Al₂Mg₆O₉ [#162] by r2SCAN -> volume 9.2 Å³/atom
alpha-P4S4 [C2/c] by r²SCAN+rVV10 -> volume 23.2 Å³/atom; vs experiment: volume 23.57 Å³/atom (diffraction)
In₂Ru₂Zr₃ [#139], no spin by r2SCAN -> volume 19.9 Å³/atom
Ba₃F₃KO₈Zr₃ [#129], no spin by r²SCAN+rVV10 -> volume 15.2 Å³/atom
CoIr [#166] by r2SCAN -> volume 12.8 Å³/atom
Sn4O5F6 [C2/m] by r²SCAN+rVV10 -> volume 12.5 Å³/atom
CdHfO₃ [#148] by HSE06 -> volume 13.2 Å³/atom
Ge₃Nb₅ [#99] by r2SCAN -> volume 17.1 Å³/atom